Calculated properties

Cs2WO2S2 (space group C2/c) was studied in LAK (remark: doubtful: it includes the strain energy of another functional's geometry), where its energy of formation equals -1.89 eV per atom.
Within GGA-PBEsol, Rb6OTe2 (space group Fm-3m) is found to have a bulk modulus of 13 GPa.
In4AsPSb2 (space group I-4) (+2% uniaxial deformation along [001]) was studied in r²SCAN, where its energy relative to the unstrained cell equals 1.843 meV/atom and its uniaxial stress, positive in tension equals 0.976 GPa.
Cs3NaMoWO8 (space group P3m1) ((0001) biaxial strain, ε = +1%) was studied in GGA-PBEsol (remark: without LO-TO splitting), where its top optical phonon equals 924 cm⁻¹.
SnGe3 (space group P3m1) (-3% uniaxial deformation along [11-20]) was studied in r²SCAN, where its lattice constant a equals 4.157 Å, its lattice constant c equals 6.906 Å, its density equals 5.516 g/cm³, its mean distance to the nearest neighbour equals 2.500 Å, its shortest distance from Sn to its first shell of neighbours equals 2.574 Å and its longest distance from Sn to its first shell of neighbours equals 2.656 Å.
Within LDA+SOC, MnHfN2 (space group P3m1) (at the lattice parameters of ZnHfN2) is found to have a density of states within about 0.2 eV of the Fermi level of 0.900 states/eV per atom, a largest spin moment on one atom of 3.164 μB and a largest orbital moment on one atom, in size of 0.006 μB.
Within PET-OMat-S (machine-learned potential), Lu5Co4Cu (space group P4/mmm) is found to have a lowest optical phonon at the zone centre (negative if imaginary) of 38.00 cm⁻¹.
Pb3Se4 (space group Pbam) was studied in r²SCAN, where its volume equals 30.6 Å³ per atom.
Within r²SCAN, Fe6Al3VSi2 (space group Cmmm) (+1.6% uniaxial deformation along [001], cell otherwise fixed) is found to have a density of states within about 0.4 eV of the Fermi level of 0.710 states/eV per atom, an energy relative to the unstrained cell of 3.315 meV/atom and a uniaxial stress, positive in tension of 6.052 GPa.
In3Al2P2As3 (space group R3m) ((0001) biaxial strain, ε = +1%) was studied in GGA-PBEsol, where its energy relative to the unstrained cell equals 2.096 meV/atom and its mean in-plane stress, positive in tension equals 1.333 GPa.
CaZn4 (space group I4/mmm) was studied in GGA-PBEsol, where its density of states within about 0.2 eV of the Fermi level equals 0.480 states/eV per atom, its Drude plasma energy (mean over directions) equals 7.493 eV, its Drude plasma energy (in the basal plane) equals 7.707 eV, its Drude plasma energy (along c) equals 7.048 eV, its resistivity times mean free path, ρλ (mean over directions) equals 8.200 10⁻¹⁶ Ω m² and its resistivity times mean free path, ρλ (in the basal plane) equals 7.508 10⁻¹⁶ Ω m².
Within PET-OMat-S (machine-learned potential), SrVAsO6 (space group P312) is found to have an elastic constant C44 of 46.69 GPa, a Poisson's ratio (Hill average) of 0.283, a longitudinal speed of sound in a polycrystal of 6.411 km/s, a transverse speed of sound in a polycrystal of 3.528 km/s and an elastic Debye temperature of 495.2 K.
Ni2PdSn (space group P63/mmc) was studied in BEEF-vdW, where its energy of formation equals -0.15 eV per atom.
Nb4B2SnAs (space group P-6m2) was studied in GGA-PBEsol, where its resistivity at 300 K equals 25.3 μΩ cm.
BaAgN2 (space group P4/mmm) (at the lattice parameters of BaAgO2) was studied in WC, where its density of states within about 0.2 eV of the Fermi level equals 1.201 states/eV per atom and its mean Fermi velocity equals 3.126 10⁵ m/s.
MgZn2O3 (space group Cmc21) was studied in DSH, where its calculated smallest direct gap equals 4.909 eV. Experiment gives MgZn2O3 (alloy, P63mc) a band gap of 3.99 eV (film, optical transmission).
Within HSE12s, dhcp Pd (space group P63/mmc) (+1.6% uniaxial strain along [11-20], other dimensions held) (remark: without LO-TO splitting) is found to have a top optical phonon of 220 cm⁻¹.
AgSO4 (space group P-1) was studied in WC, where its volume equals 13.5 Å³ per atom.
Within GGA-PBEsol, SrSeO4 (space group I41/a) ((001) biaxial strain, ε = -0.75%) is found to have a volume of 13.7 Å³ per atom. In experiments on unstrained SrSeO4 (P21/c), the volume is 14.52 Å³/atom (diffraction).
Within N12, NaBiS2 (space group I41/amd) (remark: doubtful) is found to have a mean electronic relative permittivity of 9.480 and a long-wavelength refractive index (mean over directions) of 3.079.
Pb3SnS4 (space group R-3m) ((0001) biaxial strain, ε = -1.2%) was studied in HISS, where its volume equals 25.5 Å³ per atom.
Within GGA-PBEsol, NbMoN (space group P4/nmm) ((001) biaxial strain, ε∥ = +2%, ε⊥ = 0) is found to have a lowest optical phonon at the zone centre (negative if imaginary) of 135.2 cm⁻¹.
KTlPb2Br6 (space group R3) was studied in MACE-MPA-0 (machine-learned potential), where its elastic constant C44 equals 7.51 GPa, its Poisson's ratio (Hill average) equals 0.366, its longitudinal speed of sound in a polycrystal equals 2.317 km/s, its transverse speed of sound in a polycrystal equals 1.066 km/s and its elastic Debye temperature equals 104.3 K.
Within r²SCAN, PdIn3 (space group Cmcm) is found to have a density of states within about 0.2 eV of the Fermi level of 0.375 states/eV per atom.
VSn2S3Se3 (space group R3) ((0001) biaxial strain, ε∥ = +2.4%, ε⊥ = 0) was studied in r2SCAN+D3(BJ), where its lowest optical phonon at the zone centre (negative if imaginary) equals 59.26 cm⁻¹.
CsAgSiC (space group Ama2) was studied in GGA-PBEsol, where its mean electron mass equals 0.40 electron masses.
Within GGA-PBEsol, ScInN2 (space group Pmma) is found to have a volume of 13.8 Å³ per atom.
Within MACE-MPA-0 (machine-learned potential), Na2TlInBr4 (space group P2/m) (-3% uniaxial strain along [100]) is found to have a volume of 32.8 Å³ per atom.
Within HSE03, Ni2Ga2Sn (space group P-3m1) ((0001) biaxial strain, ε = -3%) (remark: without LO-TO splitting) is found to have a top optical phonon of 246 cm⁻¹.
RuNiGaSi (space group Pmmm) (on the lattice of RuNiGaAl) was studied in WC, where its net moment equals 0.00 μB per atom.
Within GGA-PBEsol, Zr4Rh4AsP3 (space group P-43m) is found to have a bulk modulus of 172 GPa.
Al4Te3SeAt4 (space group P1) was studied in HSE06+D3(BJ) (remark: doubtful), where its mean electron mass equals 0.35 electron masses.